Simulation summary

DFT-HSE06 predicts that RbZn2BO3Cl2 [R32] (at 3 GPa) has a computed band gap of 5.8 eV. Experiment gives RbZn2BO3Cl2 (R32) at ambient pressure an optical gap of 6.26 eV (UV absorption).
DFT-HSE06 predicts that Al1 As4 B1 In2 [Amm2] (lattice fixed to that of In₂AlBP₄) has a computed band gap of 0.5 eV.
AM05 predicts that LiCa2AgBr6 [R3] (on the lattice of LiCa2AgCl6) has a computed band gap of 3.6 eV.
DFT-HSE06 predicts that Mo1 Nb3 Ru4 [P4/mmm] (lattice fixed to that of Nb₃W₄Mo) has a computed band gap of 0.0 eV.
PBEsol+SOC gives Au3 Cu2 [Immm] a computed band gap of 0.0 eV.
AM05 predicts that Al2 Sc2 Zr1 [I4/mmm] has a computed band gap of 0.0 eV.
HSE06+D3(BJ) predicts that Pd1 Pt2 S4 Se1 Te1 [P1] has a computed band gap of 0.0 eV.
DFT-PBEsol gives Co2 Mn3 O8 [P6₃mc] (remark: not the ground state) a computed band gap of 0.0 eV.